PF3 (Ama2, #40), at 8 gigapascals; SG4 (remark: doubtful); average electron effective mass 2.16 mₑ
Ag6GeSO8 (I4_1/amd, #141), biaxially strained by -1% in the (001) plane; r2SCAN meta-GGA; mean atomic volume 13.8 Å^3/atom [expt.: unstrained Ag6GeSO8 (I41/amd): volume = 14.42 Å³/atom (diffraction)]
Ir6LiAl5 (Cmmm, #65), uniaxially strained by +1% along [001]; DFT (PBEsol); D(E) averaged from about 0.4 eV below to about 0.4 eV above E_F 0.206 states/eV per atom; stress along the uniaxial loading direction (positive for tension) 3.205 GPa
Ba4SbTe2I (F222, #22); HSE03 (remark: doubtful: it includes the strain energy of another functional's geometry); energy per atom referenced to the I4/mmm atomic arrangement 19.66 meV per atom
Ag2PdSe2 (Immm, #71); HSE06 hybrid DFT; computed band gap 0.00 eV
V3Se4Te2 (P-6m2, #187); r2SCAN+D3(BJ); mean atomic volume 22.7 Å^3/atom
InAl5PSb5 (P3m1, #156); r2SCAN meta-GGA; ΔE_f -0.27 eV/atom
Ti5Ru6Al (Immm, #71); r2SCAN meta-GGA; ΔE_f -0.87 eV/atom
ordered In0.75Ga0.25P0.75Sb0.25 (Cm, #8), uniaxially strained by +3% along [010]; r2SCAN meta-GGA (remark: doubtful: the gap is so narrow that the bands may be crossed or inverted); computed band gap 0.13 eV
Ce2Ir3PdSi4 (P-4m2, #115); HSE06 hybrid DFT; net magnetic moment μ 0.19 μB/atom
W3MoO12 (I4mm), -2.4% uniaxial strain along [100]; HSE06 hybrid DFT; computed band gap 1.48 eV
K2TeI6 (I4/m, #87), at the lattice parameters of K2TeAt6; DD-RSH-CAM; computed band gap 2.89 eV [expt.: unstrained K2TeI6 (P21/c): optical gap = 1.38 eV (optical)]
In3GaTe4, sheet, +1.5% uniaxial strain along a shortest lattice vector; DFT-LDA; computed band gap 1.09 eV
Pd6Cu2B (Fm-3m, #225), biaxially strained by +3% in the (001) plane; r2SCAN meta-GGA (remark: doubtful: two programs disagree under PBEsol); refractive index n (λ = 193 nm) 1.433
InGa2Se4 (P-42m); PET-OMat-S (machine-learned potential); wavenumber of the lowest-lying optical phonon at the Brillouin zone centre (negative if imaginary) 35.25 cm-1
TaCr2C2 (R-3m); DFT-LDA; D(E) averaged from about 0.2 eV below to about 0.2 eV above E_F 0.948 states/eV per atom